1. La<sub>2</sub>Rh<sub>2</sub>Sn (space group P4/mbm): GGA-PBE mean atomic volume 24 A^3/atom
2. YTeI (space group Pmmn): rev-vdW-DF2 mean atomic volume 38 A^3/atom
3. ZrCuAs (space group P63/mmc): r²SCAN mean atomic volume 16 A^3/atom
4. PSF3 (space group P21/c): r2SCAN+D4 mean atomic volume 18 A^3/atom
5. MnSbF8 (space group C2): HSE mean atomic volume 14 A^3/atom
6. Fe<sub>2</sub>TaGa (space group Fm-3m): GGA-PBE mean atomic volume 13 A^3/atom
7. CsBaNpZrO6 (space group P4/nmm): r²SCAN mean atomic volume 16 A^3/atom
8. Rb<sub>2</sub>Ga<sub>4</sub>O<sub>7</sub> (space group P-31m): r²SCAN mean atomic volume 12 A^3/atom
9. metaboric acid (space group R3): r²SCAN mean atomic volume 7 A^3/atom [expt.: HBO2 (P21/c): volume 8.79 Å³/atom (183 K, diffraction)]
10. LaMgZn2 (space group Cmcm): GGA-PBEsol mean atomic volume 22 A^3/atom
11. LiGa<sub>2</sub>F<sub>7</sub> (space group C222): r²SCAN mean atomic volume 12 A^3/atom
12. KTa(AsO<sub>4</sub>)<sub>2</sub> (space group R-3): r²SCAN mean atomic volume 16 A^3/atom
13. Tl3HgNbO5 (space group Cm): r2SCAN+rVV10 mean atomic volume 17 A^3/atom
14. Rb<sub>3</sub>NiO<sub>2</sub> (space group P4<sub>2</sub>/mnm): r²SCAN mean atomic volume 24 A^3/atom
15. antifluorite magnesium germanide: r²SCAN mean atomic volume 21 A^3/atom
16. MnThI6 (space group R3): r2SCAN+U+rVV10 mean atomic volume 41 A^3/atom